First-principles data

We ran HSE03 on NiHfGe (F-43m) (-1.2% equibiaxial strain in (001)) (remark: doubtful: the run may have ended in a false, metastable or unconverged electronic or spin state) and found that its theoretical minimum direct energy gap is 1.463 eV. When unstrained ZrAg (P4/nmm) is measured, the volume is 19.85 Å³/atom (diffraction). We ran rVV10 on B11 ZrAg (P4/nmm) (+2.4% uniaxial strain along [110]) and found that its average volume per atom is 20.8 Å^3/atom. When In3P2Sb (Imm2) is calculated with PBEsol, the length of lattice vector a is 4.301 Å, the lattice parameter b is 12.91 Å, the c lattice constant is 6.084 Å, the crystallographic density D_x is 5.190 g/cm3 and the average nearest-neighbour interatomic distance is 2.588 Å. When C15 Pt2La is calculated with r²SCAN, the ρ(300 K) is 27.1 uOhm cm. When VMoC2 (R-3m) is calculated with optB88-vdW, the theoretical band gap is 0.00 eV. When fluorite-type Ga2Pt (+2% equibiaxial strain in (110)) is calculated with PBEsol (remark: doubtful), the strain energy is 4.133 meV per atom. We ran MACE-MPA-0 (machine-learned potential) on Al3TiRu4 (Im-3m) and found that its enthalpy of formation is -0.71 eV atom⁻¹. We ran GLLB-SC on ordered Mg0.5Zn0.5Se (Cm) and found that its m_h* (harmonic average over directions) is 0.465 m0. When B2 CuSc is calculated with PBEsol, the total EPC strength λ is 0.417 and the electronic mean free path at T = 300 K is 4.661 nm. When BeMgSe2 (P3m1) is calculated with PBEsol, the Debye temperature Θ_D from the average sound velocity is 299.6 K. We ran PBEsol on MoNb (Pm-3m) and found that its bulk modulus B_0 is 234 GPa. We ran PBEsol on WTa2N3 (P-6m2) and found that its product of resistivity and electron mean free path in the ab plane is 10.62 10⁻¹⁶ Ω m², its out-of-plane (c-axis) ρλ product is 16.06 10⁻¹⁶ Ω m², its Poisson's ratio from the Hill-averaged bulk and shear moduli is 0.264, its polycrystalline P-wave velocity is 6.486 km s⁻¹, its transverse sound velocity v_t of the polycrystalline aggregate is 3.671 km s⁻¹ and its Debye temperature Θ_D from the average sound velocity is 556.3 K. As measured, AuAl2 (Fm-3m) has a density of 7.5 g/cm³ (C1) and a = 5.99 Å (C1 (fluorite or antifluorite type)). We ran PBEsol on purple gold (AuAl2) and found that its crystallographic density D_x is 7.715 g/cm3, its average nearest-neighbour interatomic distance is 2.598 Å, its length of lattice vector a is 6.000 Å and its mean Al-site bond distance (CN = 4) is 2.598 Å. When MgCaK2F6 (Fm-3m) is calculated with PET-MAD-S 1.6 (machine-learned potential) (remark: doubtful: the cell and its end members may not have kept one structure), the ΔE_mix vs. Pm-3m KMgF3 and Pm-3m KCaF3 is -3.866 meV per atom. Measurements on unstrained ScNaO2 (R-3m) find a volume of 11.77 Å³/atom (diffraction). We ran PW91 on O3-ScNaO2 (+1% equibiaxial strain in (0001)) and found that its average volume per atom is 12.2 Å^3/atom. When Pd3Pb (Pm-3m) is calculated with r²SCAN, the mean Fermi velocity ⟨v_F⟩ is 2.320 10⁵ m/s. We ran PBEsol on NbTi2CN2 (I4mm) and found that its stiffness matrix element C33 is 595.4 GPa, its stiffness matrix element C44 is 159.9 GPa, its unscreened plasma energy averaged over polarisation directions is 6.900 eV, its intraband plasma frequency ω_p (E ∥ ab) is 7.899 eV, its Drude plasma energy ħω_p along the c axis is 4.248 eV and its ρ × λ (directional average) is 7.841 10⁻¹⁶ Ω m². When carborundum (P-6m2) (-0.5% equibiaxial strain in (0001)) is calculated with GFN1-xTB (tight binding) (remark: doubtful: it relaxed to a cell whose proportions differ from the given one's by over 8%), the lowest zone-centre optic mode frequency (negative when imaginary) is 12.45 cm⁻¹. When LiZnP (F-43m) at ambient pressure is measured, the band gap is 2.04 eV (direct). We ran LDA (VWN) on lithium zinc phosphide (F-43m) (4 GPa) and found that its theoretical band gap is 1.07 eV. We ran r²SCAN on InSbNAs (P3m1) and found that its enthalpy of formation is 0.30 eV atom⁻¹. We ran PBEsol on AlAg (P3m1) (keeping the AgIn lattice) (remark: doubtful) and found that its mean density of states in a window of roughly ±0.2 eV centred on E_F is 0.381 states/eV per atom and its mean Fermi velocity ⟨v_F⟩ is 8.170 10⁵ m/s. We ran PBEsol on delafossite AgInO2 (R-3m) (+3.6% biaxial strain in the (0001) plane, other dimensions held) and found that its average nearest-neighbour interatomic distance is 2.122 Å, its shortest Ag–neighbor distance in the first coordination shell is 2.087 Å and its longest Ag bond length in the first coordination shell is 2.087 Å. When dilithium oxide (Fm-3m) (-1.2% equibiaxial strain in (111)) is calculated with r²SCAN, the strain energy is 2.038 meV per atom and the mean in-plane stress (negative in compression) is -2.837 GPa. When AlCu (P63/mmc) is calculated with PBEsol, the ρ × λ (directional average) is 12.00 10⁻¹⁶ Ω m², the product of resistivity and electron mean free path in the ab plane is 12.09 10⁻¹⁶ Ω m², the out-of-plane (c-axis) ρλ product is 11.82 10⁻¹⁶ Ω m², the Poisson's ratio from the Hill-averaged bulk and shear moduli is 0.309, the polycrystalline P-wave velocity is 5.863 km s⁻¹ and the transverse sound velocity v_t of the polycrystalline aggregate is 3.085 km s⁻¹. When In3PSb2 (Imm2) is calculated with PET-OMAD-S (machine-learned potential), the average volume per atom is 31.2 Å^3/atom. When HfNb3N4 (P-6m2) is calculated with PET-MAD-S 1.6 (machine-learned potential), the lowest zone-centre optic mode frequency (negative when imaginary) is 106.3 cm⁻¹. In experiments on TaN (P6/mmm), the volume is 11.28 Å³/atom (diffraction). When zinc-blende TaN (F-43m) is calculated with PBE, the average volume per atom is 13.5 Å^3/atom. When ZnBeS2 (P-4m2) (uniaxial strain ∥ [100]: -0.5%) is calculated with PBEsol, the average volume per atom is 16.5 Å^3/atom. When half-Heusler SnAuMg is calculated with PBEsol, the stiffness matrix element C44 is 34.96 GPa, the Poisson's ratio from the Hill-averaged bulk and shear moduli is 0.327, the polycrystalline P-wave velocity is 3.726 km s⁻¹, the transverse sound velocity v_t of the polycrystalline aggregate is 1.891 km s⁻¹ and the Debye temperature Θ_D from the average sound velocity is 225.2 K. When fluorite-type PtAl2 (Fm-3m) (+4.5% biaxial strain in the (110) plane) is calculated with PBEsol (remark: without LO-TO splitting), the highest Γ-point phonon frequency is 298 cm⁻¹. We ran PBEsol on marcasite-type iron diselenide (uniaxial strain ∥ [001]: -2%) and found that its longest Se bond length in the first coordination shell is 2.562 Å and its average transverse strain is 0.512 %. Experiment gives ZnS (F-43m) a shear modulus of 31.5 GPa (cubic), a Young's modulus of 74.5 GPa (zinc blende), a C11 of 104 GPa (cubic, single crystal), a C12 of 62.7 GPa (zinc blende) and a C44 of 44.83 GPa (zinc blende). We ran LDA on sphalerite (zinc monosulfide) and found that its VRH shear modulus G is 36.99 GPa, its modulus of elasticity (Hill average) is 97.28 GPa, its stiffness matrix element C11 is 117.4 GPa, its stiffness matrix element C12 is 72.68 GPa and its stiffness matrix element C44 is 51.83 GPa.